Computed values

Pb2SnTiO6 in Fm-3m by DFT (PBEsol) -> conduction-band effective mass 0.28 m_0
hexagonal-diamond Ge in P63/mmc by optB86b-vdW -> mean atomic volume 23.9 Å^3/atom [measured: Ge (Fd-3m): volume 22.64 Å³/atom (298 K, diffraction)]
MgZnHF3 in Cmcm by DFT (PBEsol) -> mean atomic volume 10.8 Å^3/atom
LuMg3 in Pm-3m by r2SCAN meta-GGA -> electronic density of states near the Fermi level (within about 0.2 eV) 0.704 states/eV per atom, Fermi-surface average of v_F 5.746 10⁵ m/s, modulus of rigidity (Hill average) 14.17 GPa, Young's modulus (Voigt–Reuss–Hill average) 38.38 GPa, c11 44.42 GPa, c12 43.45 GPa
HfZrN2 in P-6m2, (0001) biaxial strain, ε = +1.6% by DFT-LDA -> mean atomic volume 11.6 Å^3/atom
Pt2CoCu9 in P4/mmm by PW91 -> net magnetization 0.13 μB per atom
Ti4Al2CN in P-3m1 by TPSS -> electronic density of states near the Fermi level (within about 0.2 eV) 0.436 states/eV per atom
Sn7Si5 in P3m1, under 0.5 GPa pressure by r2SCAN meta-GGA -> electronic density of states near the Fermi level (within about 0.4 eV) 0.157 states/eV per atom
YSc2N3 in I4/mmm by BLYP -> calculated energy gap 0.19 eV
orthorhombic perovskite barium metatitanate, (010) biaxial strain, ε_∥ = +2%, ε_⊥ = 0 by GW (G0W0 from PBE) -> calculated smallest valence-to-conduction band gap at the same k-point 4.219 eV [measured: unstrained BaTiO3 (tetragonal, P4mm): smallest direct gap 3.05 eV (single crystal, 298 K, from k^2 extrapolation, optical absorption edge)]
HfMo3N4 in P-3m1, (0001) biaxial strain, ε = -4.5% by r2SCAN meta-GGA -> lattice constant a 2.771 angstrom, lattice constant c 11.74 angstrom, ρ 11.11 g/cm^3, average nearest-neighbor distance 2.155 angstrom, minimum first-shell distance around Mo 2.138 angstrom, maximum distance from Mo to its first-shell neighbors 2.169 angstrom
Al2PAs in F-43m by DFT (PBEsol) -> mean atomic volume 21.7 Å^3/atom